1. CaGa2P2O7 [R32]: HSE lowest Γ-point phonon frequency excluding acoustic modes (imaginary reported as negative) 55.85 cm^-1
2. dinickel silicide [Fm-3m, #225]: RPA@r2SCAN formation enthalpy -0.27 eV per atom; vs measured: Ni2Si (Pnma): formation enthalpy -141 kJ/mol (thermochemical value of Oelsen and Samson-Himmelstjerna)
3. ScSnTe [P4/nmm], at 4 GPa: r²SCAN (remark: without LO-TO splitting) ω_max(Γ) 209 cm^-1
4. MgCd3S4 [R3m, #160]: GGA-PBEsol (remark: without LO-TO splitting) ω_max(Γ) 360 cm^-1
5. BaCuSnSb [Cmcm]: PBEsol+SOC electronic density of states near the Fermi level (within about 0.2 eV) 0.390 states/eV per atom
6. Nb2CuCS2 [P3m1, #156], ε_biax = -1.5% in the (11-20) plane: GGA-PBEsol (remark: without LO-TO splitting) ω_max(Γ) 665 cm^-1
7. TiSi3C4 [Amm2, #38], uniaxial strain ε = +2.25% along [010]: r²SCAN computed direct band gap 1.902 eV
8. lanthanum orthotantalate [I41/a, #88], ε_biax = +3.6% in the (001) plane: SCAN+rVV10 mean atomic volume 14.5 Å3/atom; vs measured: unstrained LaTaO4 (Cmc21): volume 13.61 Å³/atom (diffraction)
9. SnBi3 [Pmm2, #25]: WC (remark: doubtful) mean Fermi speed 6.336 10⁵ m/s
10. B2NP [R3m, #160], +1.5% (0001) biaxial strain, out-of-plane dimension fixed: SevenNet-l3i5 (machine-learned potential) (remark: without LO-TO splitting) ω_max(Γ) 1052 cm^-1
11. Sr2PdO4 [Cmmm]: HSE calculated density 4.971 g/cm3, mean nearest-neighbour distance 2.168 Å, a 7.354 Å, b 9.585 Å, length of lattice vector c 3.276 Å, average distance from the Sr site to its 6 nearest neighbors 2.481 Å
12. Hf3Sn2S5Se5 [P3m1, #156]: rVV10 elastic stiffness constant C33 38.99 GPa, elastic stiffness constant C44 8.84 GPa, Poisson's ratio (Voigt–Reuss–Hill average) 0.255
13. LaNiCuZn [R3m, #160]: GGA-PBEsol elastic stiffness constant C13 52.46 GPa, elastic stiffness constant C33 120.1 GPa, elastic stiffness constant C44 23.12 GPa, direction-averaged ω_p 4.500 eV, basal-plane Drude plasma energy ħω_p 5.035 eV, Drude plasma energy ħω_p along the c axis 3.170 eV
14. RbCsSc2S4 [P-6m2, #187]: PBEsol+SOC computed direct band gap 2.387 eV
15. Hf3TiN4 [Pmmm, #47]: MACE-MPA-0 (machine-learned potential) mean atomic volume 11.2 Å3/atom
16. GeB2ZrS3O3 [P1, #1]: r²SCAN ε(0) 10.4
17. Li3ClBr2 [Imm2, #44]: HSE06+BSE E_b (lowest direct exciton) 0.850 eV, E_opt (first bright exciton) 5.473 eV, refractive index n at 589 nm with electron-hole interaction 1.816
18. Lu2AsPO8 [I-4m2]: PET-OMAD-S (machine-learned potential) incompressibility 134 GPa
19. HfZrRu2P2 [P-4m2]: PET-OMAD-S (machine-learned potential) formation enthalpy -0.64 eV per atom
20. Cs2MoF5 [P4/mmm], +0.75% biaxial strain in the (001) plane: r2SCANh (remark: not the ground state) magnetization M 0.38 μ_B/atom
21. Cu4Sn [I4/m], +1.6% biaxial strain in the (001) plane, other dimensions held: HSE (remark: without LO-TO splitting) ω_max(Γ) 177 cm^-1
22. Fe6AlGaSi4 [I4/mmm, #139]: HSE computed band gap E_g 0.00 eV
23. LaCu3B [Pm-3m]: HSE (remark: without LO-TO splitting) ω_max(Γ) 447 cm^-1
24. NaAgHgSiSeTe3 [P1, #1]: r²SCAN electron effective mass 0.15 mₑ